r2SCAN gives ZrNbPt2Pd4 in P4/mmm a volume per atom of 15.8 Å^3/atom.
PET-OMat-S (machine-learned potential) gives Pt2NiCuAl6 in Amm2, No. 38 a volume per atom of 14.3 Å^3/atom.
PBEsol predicts that MnAu2Ag6 in P-1, No. 2 has a volume per atom of 16.5 Å^3/atom.
MACE-MPA-0 (machine-learned potential) gives Hf4ZrTi3O4 in Cm a volume per atom of 14.4 Å^3/atom.
PBEsol gives AgCuHgSnS4 in I-4, No. 82 a volume per atom of 22.4 Å^3/atom.
r2SCAN predicts that Ni5RuAl6 in Cmmm, No. 65 has a volume per atom of 12.0 Å^3/atom.
MACE-MPA-0 (machine-learned potential) gives PtNi2CuRu4 in P4mm a volume per atom of 13.2 Å^3/atom.
CHGNet 0.3.0 (machine-learned potential) gives Ca2OS in Pmmn, No. 59 a volume per atom of 19.5 Å^3/atom.
rigid-ion Morse (force field) gives BaSr2Ti3O9 in P4/mmm, No. 123 (+0.5% (100) biaxial strain) a volume per atom of 12.4 Å^3/atom.
PBEsol predicts that Al6Pd5Ni in Immm, No. 71 has a volume per atom of 13.7 Å^3/atom.
r2SCAN+SOC predicts that Rb2MgBr2Cl2 in I4/mmm, No. 139 has a volume per atom of 30.8 Å^3/atom.
r2SCAN gives RhCu4Al5 in C2/m, No. 12 a volume per atom of 13.9 Å^3/atom.
PBEsol predicts that TiIrCo4 in F-43m has a volume per atom of 11.7 Å^3/atom.
As measured, unstrained Nb3Au (Pm-3n) has a volume of 17.73 Å³/atom (diffraction). r2SCAN gives Nb3Au in Pm-3n (-1.5% biaxial strain in the (111) plane) a volume per atom of 17.5 Å^3/atom.
rev-vdW-DF2 predicts that Ge6PbTe8 in R-3, No. 148 has a volume per atom of 30.6 Å^3/atom.
PBEsol gives Ru2NiSn3 in Cmmm, No. 65 a volume per atom of 18.4 Å^3/atom.
r2SCAN gives Ca5Cd in C2/m, No. 12 a volume per atom of 38.1 Å^3/atom.
In experiments on unstrained Y2SiO5 (C2/c), the volume is 13.83 Å³/atom (diffraction). SevenNet-l3i5 (machine-learned potential) predicts that X2-Y2SiO5 in C2/c (+1% biaxial strain in the (001) plane) has a volume per atom of 14.1 Å^3/atom.
LDA predicts that Sc2AsTe in R-3m, No. 166 (under uniaxial strain of +1% in the [11-20] direction) has a volume per atom of 21.5 Å^3/atom.
PBEsol gives In2Te in Fmm2, No. 42 a volume per atom of 29.4 Å^3/atom.
PET-OMat-S (machine-learned potential) gives ZrHfCu in P4/nmm a volume per atom of 19.0 Å^3/atom.
r2SCAN predicts that Cr2Ir3 in I4/mmm, No. 139 has a volume per atom of 13.2 Å^3/atom.
When YN (Fm-3m) is measured, the volume is 14.65 Å³/atom (diffraction). WC predicts that rocksalt yttrium nitride in Fm-3m, No. 225 has a volume per atom of 14.4 Å^3/atom.
Experimentally, Nb2O5 (C2/c) has a volume of 11.91 Å³/atom (diffraction). PBEsol predicts that Nb2O5 in C2/m (remark: doubtful: a label or description may not fit the structure that was computed) has a volume per atom of 17.5 Å^3/atom.